| Compound | Space group | Case | Method | Remark | Result | experiment |
|---|---|---|---|---|---|---|
| B2NP | P-6m2 | - | LDA | doubtful | isotropic shear modulus μ (Hill approximation) 50.25 GPa; E_VRH 128.2 GPa; elastic stiffness c11 480.6 GPa; elastic stiffness c12 223.0 GPa; elastic stiffness c13 1.24 GPa; elastic stiffness c33 32.34 GPa | - |
| SrCaNb2O6 | Fm-3m | - | MACE-MPA-0 (machine-learned potential) | - | isotropic shear modulus μ (Hill approximation) 71.30 GPa; E_VRH 189.1 GPa; elastic stiffness c11 356.4 GPa; elastic stiffness c12 94.07 GPa; elastic stiffness c44 46.23 GPa; isotropic Poisson ratio (VRH) 0.326 | - |
| SnPbSi6 | P-42m | lattice parameters set to SnGeSi6 values | PBE | doubtful | isotropic shear modulus μ (Hill approximation) 38.14 GPa; E_VRH 100.8 GPa; elastic stiffness c11 132.0 GPa; elastic stiffness c12 77.88 GPa; elastic stiffness c13 72.61 GPa; elastic stiffness c33 133.9 GPa | - |
| ordered Cd0.5Zn0.5Se | R3m | - | SevenNet-l3i5+D3(BJ) (machine-learned potential) | - | isotropic shear modulus μ (Hill approximation) 14.53 GPa; E_VRH 39.99 GPa; elastic stiffness c11 74.46 GPa; elastic stiffness c12 41.28 GPa; elastic stiffness c13 40.19 GPa; elastic stiffness c33 94.53 GPa | - |
| CoZn5O6 | P3m1 | - | SevenNet-l3i5 (machine-learned potential) | - | isotropic shear modulus μ (Hill approximation) 35.96 GPa; E_VRH 98.71 GPa; elastic stiffness c11 179.2 GPa; elastic stiffness c12 108.9 GPa; elastic stiffness c13 98.51 GPa; elastic stiffness c33 190.8 GPa | - |
| GaAl2Bi3 | Imm2 | - | PBEsol | - | isotropic shear modulus μ (Hill approximation) 21.56 GPa; E_VRH 55.35 GPa; isotropic Poisson ratio (VRH) 0.284; polycrystalline longitudinal sound velocity 3.313 km s⁻¹; speed of sound (shear waves, polycrystal) 1.820 km s⁻¹; Debye temperature derived from elastic moduli 190.4 K | - |
| VAlO3 | R32 | - | MACE-MPA-0 (machine-learned potential) | - | isotropic shear modulus μ (Hill approximation) 82.00 GPa; E_VRH 217.7 GPa; elastic stiffness c11 341.0 GPa; elastic stiffness c12 181.7 GPa; elastic stiffness c13 139.8 GPa; elastic stiffness c33 297.5 GPa | - |
| Al3V2As3 | R32 | - | PET-OMat-S (machine-learned potential) | - | isotropic shear modulus μ (Hill approximation) 31.96 GPa; E_VRH 85.52 GPa; elastic stiffness c11 127.5 GPa; elastic stiffness c12 70.11 GPa; elastic stiffness c13 65.69 GPa; elastic stiffness c33 134.3 GPa | - |
| Mg2PBr | P3m1 | - | PBE | - | isotropic shear modulus μ (Hill approximation) 18.78 GPa; E_VRH 49.74 GPa; elastic stiffness c11 91.87 GPa; elastic stiffness c12 28.46 GPa; elastic stiffness c13 22.12 GPa | - |
| ZnS | F-43m | lattice parameters set to ZnSe values | PET-MAD-S 1.6 (machine-learned potential) | - | isotropic shear modulus μ (Hill approximation) 30.96 GPa; E_VRH 73.36 GPa; elastic stiffness c11 68.68 GPa; elastic stiffness c12 23.82 GPa; elastic stiffness c44 38.42 GPa | unstrained ZnS (F-43m): shear modulus = 30.9 GPa (isotropic average of measured elastic constants); unstrained ZnS (sphalerite, F-43m): C11 = 102.9 GPa (single crystal), C12 = 65 GPa (single crystal, 298 K); unstrained ZnS (zincblende, F-43m): Young's modulus = 75 GPa, C44 = 44.8 GPa |
| Mn3NCl3 | Pm-3m | - | PET-OMat-S (machine-learned potential) | - | isotropic shear modulus μ (Hill approximation) 28.18 GPa; E_VRH 72.81 GPa; elastic stiffness c11 99.06 GPa; elastic stiffness c12 37.91 GPa; elastic stiffness c44 26.69 GPa | - |
| CoInCu | P3m1 | - | MACE-MPA-0 (machine-learned potential) | - | isotropic shear modulus μ (Hill approximation) 21.97 GPa; E_VRH 61.31 GPa; elastic stiffness c11 119.5 GPa; elastic stiffness c12 86.91 GPa; elastic stiffness c13 75.19 GPa; elastic stiffness c33 175.4 GPa | - |